Simulation summary

Calculations on Na₈S₃ in R3̄m with DFT (PBEsol) yield a crystallographic density Dx of 1.63 g cm⁻³ and an electronic density of states at the Fermi level N(EF) of 0.12 per eV per atom. Calculations on Fe₂CuGe in P4/mmm with r2SCAN, from the Fermi surface yield an average unscreened plasma frequency of 3.81 eV. Calculations on KTaS₂ in R3̄m with r2SCAN meta-GGA yield a cell volume per atom of 20.4 Å³/atom. With DFT (PBEsol), we obtain for LiRuCuSi in P4/nmm a crystallographic density Dx of 7.00 g cm⁻³ and an electronic density of states at the Fermi level N(EF) of 0.27 per eV per atom. Calculations on ordered InI₀.₅Br₀.₅ in Fm3̄m with HSE06 hybrid DFT yield a calculated smallest valence-to-conduction band separation at the same k-point of 1.36 eV. Calculations on Cs₂LuCuBr₆ in Fm3̄m with r2SCAN meta-GGA yield a magnetization M of 0.00 μB/atom. With r2SCAN+rVV10, we obtain for ZnIn₂Cl₄ in Pnma a crystallographic density Dx of 3.67 g cm⁻³, an energy relative to the most stable decomposition products of 12 meV atom⁻¹ and an energy of cohesion of 2.92 eV per atom. With r2SCAN+rVV10, we obtain for BeGaF₅ in C2/c a calculated band gap of 7.41 eV. Calculations on Mg2Au2Sn in P-3m1 with r2SCAN, from the optical spectrum yield a plasma frequency ωp of the free electrons of 5.94 eV. Calculations on ThAsBr in Pmmn with HSE06 hybrid DFT yield a calculated smallest valence-to-conduction band separation at the same k-point of 1.63 eV. With HSE06 hybrid DFT, we obtain for SmCrS₃ in Pnma (remark: 4f levels left out) a calculated band gap of 1.06 eV. Calculations on Zr2Rh in P6222 with r2SCAN meta-GGA yield an enthalpy of formation of -0.58 eV per atom. Calculations on BaCd₃O₄ in I4̄2m with r2SCAN+rVV10 yield an enthalpy of formation of -1.61 eV per atom. With r2SCAN meta-GGA, we obtain for Na₂InO₂F in Pmmn a κph anisotropy (most conductive over least conductive direction) at T = 300 K in r2SCAN of 2.9, a κ_lat along the lowest-conductivity axis (T = 300 K, r²SCAN) of 4.28 W m⁻¹ K⁻¹, an average phonon linewidth-to-frequency ratio at 300 K from the Boltzmann transport equation with r2SCAN of 2.3 %, a lattice contribution to the thermal conductivity at 300 K, maximized over direction (Boltzmann equation, r2SCAN functional) of 12.35 W m⁻¹ K⁻¹, a phonon mean-free-path at a normalised accumulated thermal conductivity of 0.5 at 300 K (Peierls–Boltzmann equation, r²SCAN) of 26.4 nm and an isotopically pure average lattice thermal conductivity at 300 K (r2SCAN, BTE) of 8.19 W m⁻¹ K⁻¹. In experiments on K2PdBr4 (P4/mmm), the optical gap is 1.82 eV (single crystal, 8 K, optical absorption) and the density is 3.559 g/cm³. Calculations on potassium tetrabromopalladate(II) in P4/mmm with HSE06+D3 yield a calculated smallest valence-to-conduction band separation at the same k-point of 2.54 eV, a crystallographic density Dx of 3.78 g cm⁻³ and an energy relative to the most stable decomposition products of -25 meV atom⁻¹. Measurements on K2Si2O5 (amorphous) find a density of 2.468 g/cm³. Calculations on potassium disilicate in Cc with r2SCAN meta-GGA yield a crystallographic density Dx of 2.58 g cm⁻³, an energy relative to the most stable decomposition products of -17 meV atom⁻¹ and an energy of cohesion of 5.54 eV per atom. With r2SCAN+rVV10, we obtain for LiGaSiTe₄ in I4̄ an enthalpy of formation of -0.40 eV per atom. As measured, MgGeO3 (C2/c) has a volume of 10.88 Å³/atom (293 K, diffraction). With r2SCAN meta-GGA, we obtain for magnesium metagermanate in R32 a cell volume per atom of 9.6 Å³/atom. Calculations on TaPdPt₂ in Pmmn with r2SCAN+rVV10 yield an enthalpy of formation of -0.73 eV per atom. Calculations on NbP₅O₁₅ in C2 with r2SCAN meta-GGA yield a cell volume per atom of 14.1 Å³/atom. Calculations on LiInSb in F4̄3m with r2SCAN meta-GGA yield a cell volume per atom of 28.7 Å³/atom. With r2SCAN meta-GGA, we obtain for NaCu₂S₂ in R3̄m a crystallographic density Dx of 3.96 g cm⁻³, an energy relative to the most stable decomposition products of 58 meV atom⁻¹, an energy of cohesion of 3.54 eV per atom and an electronic density of states at the Fermi level N(EF) of 0.30 per eV per atom. Calculations on Na₅F₇ in R3̄m with DFT-LDA yield a crystallographic density Dx of 2.85 g cm⁻³. Calculations on La₄Ru₃ in I4̄3d with r2SCAN meta-GGA yield an enthalpy of formation of -0.12 eV per atom.